At the LDA level, gallium trichloride (R-3) (at a pressure of 3 GPa) shows a theoretical smallest direct gap of 3.651 eV.
At the HSE06 level, ordered Cs0.2K0.8Cl (Immm) (constrained to the CsRb4Cl5 lattice) shows a theoretical smallest direct gap of 5.935 eV.
According to B1WC, CZTS (I-4) (under uniaxial strain of -4.5% in the [001] direction) has a theoretical smallest direct gap of 1.162 eV.
According to HISS, CaZn2WAs4 (I-42m) (remark: doubtful) has a theoretical smallest direct gap of 0.671 eV.
At the r²SCAN level, SiN2 (Pa-3) (under uniaxial strain of -2% in the [111] direction) shows a theoretical smallest direct gap of 6.320 eV.
At the HSE06 level, Mg2CaP2O8 (P-3) shows a theoretical smallest direct gap of 6.804 eV.
According to rev-vdW-DF2, mercurous iodide (I4/mmm) has a theoretical smallest direct gap of 1.567 eV.
At the M06-HF level, ordered K0.5Li0.5MgAs (P4mm) shows a theoretical smallest direct gap of 5.687 eV.
According to r²SCAN, ordered Rb0.8K0.2H (R-3m) (-3% isotropic strain within the (0001) plane) has a theoretical smallest direct gap of 3.376 eV.
According to r2SCAN50, Ti2HfSiC4 (P3m1) has a theoretical smallest direct gap of 3.782 eV.
At the HSE06 level, BaGeAs2O8 (C2/m) shows a theoretical smallest direct gap of 5.165 eV.
At the r2SCAN+rVV10 level, HfSiO4 (I41/amd) shows a theoretical smallest direct gap of 6.402 eV.
At the HSE06 level, LiCaIrH6 (F-43m) shows a theoretical smallest direct gap of 4.884 eV, a shear modulus (Hill average) of 25.89 GPa, a Young's modulus (Hill average) of 66.03 GPa, an elastic constant C11 of 93.51 GPa, an elastic constant C12 of 26.64 GPa and an elastic constant C44 of 21.80 GPa.
At the HSE06 level, SrAl2Te2Se2 (Pnc2) shows a theoretical smallest direct gap of 3.089 eV.
According to HSE06, Ga6InP7 (Imm2) has a theoretical smallest direct gap of 2.189 eV.
Experimentally, unstrained SnBr2 (Pnma) has a band gap of 3.5 eV (single crystal, 300 K, optical absorption). According to DD-PBE0+SOC, tin(II) bromide (C2/m) (+1.5% uniaxial deformation along [100], cell otherwise fixed) has a theoretical smallest direct gap of 2.941 eV.
According to WC, ordered AlAs0.6Sb0.4 (R3m) has a theoretical smallest direct gap of 0.622 eV.
Experimentally, BaO (NaCl type, Fm-3m) at ambient pressure has a smallest direct gap of 3.98 eV (single crystal, 2 K, direct gap at X point). At the WC level, rocksalt barium oxide (at a pressure of 1 GPa) shows a theoretical smallest direct gap of 1.782 eV.
As measured, unstrained CdS (P63mc) has a band gap of 2.4 eV (bulk). At the HSE06 level, wurtzite cadmium sulfide (P6_3mc) (under uniaxial strain of +2% in the [0001] direction) shows a theoretical smallest direct gap of 2.150 eV.
At the HSE06 level, molybdenum dinitride (P6_3/mmc) (under uniaxial strain of -1.2% in the [11-20] direction) shows a theoretical smallest direct gap of 1.652 eV.
At the DD-RSH-CAM level, ordered Cd0.5Zn0.5S (Pmn2_1) shows a theoretical smallest direct gap of 3.101 eV.
At the HSE06 level, ordered BeSn0.5Ge0.5P2 (I-4) shows a theoretical smallest direct gap of 1.872 eV.
As measured, SiC (cubic, F-43m) has a smallest direct gap of 6.0 eV (300 K). At the HISS level, 21R-SiC (R3m) shows a theoretical smallest direct gap of 4.561 eV.
Experiment gives GaN (F-43m) a band gap of 3.3 eV (zincblende, 0 K). According to HSE06, zincblende gallium nitride (F-43m) has a theoretical smallest direct gap of 2.999 eV.